First-principles data

PBE+D3(BJ) run on AlB2Sb3 (P-6m2) finished: unit-cell parameter a = 3.698 Å, c-axis lattice parameter = 22.10 Å, mass per unit volume = 5.252 g/cc, mean distance to the closest neighbouring atom = 2.238 Å
PET-MAD-S 1.6 (machine-learned potential) run on fcc elemental lithium finished: K0 = 14 GPa [measured: Li (Im-3m): bulk modulus = 11.6 GPa (300 K)]
PBE run on Y3FeAu4Cd (R-3) finished: net spin moment = 0.34 μB/atom
PBEsol run on Ni7AuIn4 (P2/m) finished: E_form = -0.09 eV atom⁻¹
PBE run on MnP-type iron monoarsenide (Pnma), (010) biaxial strain, ε = +2.4% finished: volume per atom = 13.9 Å^3/atom [measured: unstrained FeAs (Pnma): volume = 13.81 Å³/atom (diffraction)]
PBEsol run on smithsonite (zinc(II) carbonate), pressurized to 10 GPa finished: calculated VBM–CBM gap = 3.72 eV
PBEsol run on ZrGeSb (P4/nmm), +4.5% shear strain between [100] and [001] finished: mean distance to the closest neighbouring atom = 2.793 Å, distance from zirconium to the closest atom in its first coordination shell = 2.808 Å, maximum first-shell bond length around zirconium = 3.102 Å
PBEsol run on AgCuN (P63/mmc), started as P63mc finished: volume per atom = 12.5 Å^3/atom
PET-OMAD-S (machine-learned potential) run on PtCu5 (C2/m), -0.5% [001] uniaxial strain finished: E(ε) − E(0) = 0.100 meV per atom, uniaxial tensile stress (negative in compression) = -0.534 GPa
SevenNet-0 (machine-learned potential) run on ScAl3O6 (R32), ordered R32 structure with 50% unlike-atom pairs finished: Hill shear modulus = 105.1 GPa, Young's modulus (Voigt–Reuss–Hill average) = 270.9 GPa, maximum zone-centre vibrational frequency of the computational cell = 756.9 cm^-1, energy relative to the ordered R3 structure = 32.82 meV per atom, VRH Poisson's ratio = 0.289, vL (polycrystal) = 9.581 km s⁻¹
PBE run on PtNiSi2 (Pmc2_1), (100) biaxial strain, ε = +3% finished: unit-cell parameter a = 3.343 Å, b lattice parameter = 6.038 Å, c-axis lattice parameter = 5.572 Å, mass per unit volume = 9.152 g/cc, mean distance to the closest neighbouring atom = 2.356 Å, distance from silicon to the closest atom in its first coordination shell = 2.326 Å
r2SCAN run on vanadium(IV) oxide (VO2) (I4/mmm) finished: E_form = -2.55 eV atom⁻¹ [measured: VO2 (II): formation enthalpy = -721 kJ/mol (298 K)]
PBE run on InGa3O6 (Cm), +0.5% biaxial strain in the (001) plane finished: volume per atom = 12.0 Å^3/atom
r2SCAN run on RbGeI3 (Pm-3m), at 1 GPa finished: calculated VBM–CBM gap = 0.38 eV
MACE-MPA-0 (machine-learned potential) run on NbSSe, 2D sheet (remark: without LO-TO splitting) finished: maximum zone-center phonon frequency (no LO-TO splitting) = 350 cm^-1
PBEsol run on Al4TeSe2S, sheet, +4% uniaxial strain in its plane, at right angles to a shortest lattice vector finished: unit-cell parameter a = 3.735 Å, b lattice parameter = 6.756 Å, mean distance to the closest neighbouring atom = 2.448 Å, thickness t measured between outermost atomic centres = 5.030 Å, distance from tellurium to the closest atom in its first coordination shell = 2.626 Å, maximum first-shell bond length around tellurium = 2.661 Å
PBEsol run on PtNiGeSi (Pm) finished: N(E) within ~0.2 eV of EF = 0.364 states/eV per atom
PBE run on Sc2GeSiO7 (Cm) finished: E_form = -2.85 eV atom⁻¹
PBE run on K2HF (P4/mmm) finished: calculated VBM–CBM gap = 4.10 eV
PET-OMAD-S (machine-learned potential) run on GaAl2N3 (Cm), (010) biaxial strain, ε = -1.5% finished: volume per atom = 10.6 Å^3/atom
GW (G0W0@PBE) run on cubic strontium tin oxide (Pm-3m), pressurized to 4 GPa finished: calculated VBM–CBM gap = 3.39 eV [measured: SrSnO3 (Pnma) at ambient pressure: band gap = 3.93 eV]
r2SCAN run on bismuth(III) oxybromide (BiOBr) (Pnma), +2.25% equibiaxial strain in (001), other strain components zero finished: lowest optical-branch frequency at the BZ center (negative for an imaginary mode) = 25.83 cm^-1, relative permittivity εr (electronic contribution, averaged over directions) = 5.531, static refractive index n(0) averaged over directions = 2.352 [measured: BiOBr (layered BiOBr, P4/nmm): refractive index = 2.2 (nanostructure, at 1550 nm, in the basal plane, spectral ellipsometry)]
PET-OMat-S (machine-learned potential) run on HfNbVMoO8 (Pmmm) finished: volume per atom = 12.1 Å^3/atom
PET-MAD-S 1.6 (machine-learned potential) run on PbHgTe2 (R-3m) finished: volume per atom = 31.7 Å^3/atom
PBE run on Tb2Ni12P7 (P-6) finished: E_form = -0.78 eV atom⁻¹
PBE run on YScSb4 (Amm2), pressurized to 1.5 GPa finished: volume per atom = 25.4 Å^3/atom
MACE-MPA-0 (machine-learned potential) run on KInS2 (R-3m), +1.5% equibiaxial strain in (0001), other strain components zero finished: E(ε) − E(0) = 3.892 meV per atom, mean biaxial stress (tension positive) = 1.635 GPa
PBE run on ordered W0.625Mo0.375 (P2), strained +3.38% in shear between [001] and [010] finished: N(E) within ~0.2 eV of EF = 0.512 states/eV per atom, E(ε) − E(0) = 7.708 meV per atom, shear stress σs = 4.469 GPa
Stillinger-Weber (force field) run on 2H-zinc monosulfide finished: lowest optical-branch frequency at the BZ center (negative for an imaginary mode) = 84.93 cm^-1
LDA run on Mn6AlGaC2 (Fm-3m), +1.6% uniaxial strain along [111] finished: N(E) within ~0.2 eV of EF = 0.813 states/eV per atom, spin polarization near the Fermi level = -31.04 %, largest atomic spin magnetic moment = 1.205 μB
rigid-ion Morse (force field) run on Zn2TiGeO6 (R3) (remark: without LO-TO splitting) finished: maximum zone-center phonon frequency (no LO-TO splitting) = 833 cm^-1
r2SCAN run on WNi2RuSi4 (Pm), at 6 GPa finished: calculated VBM–CBM gap = 0.00 eV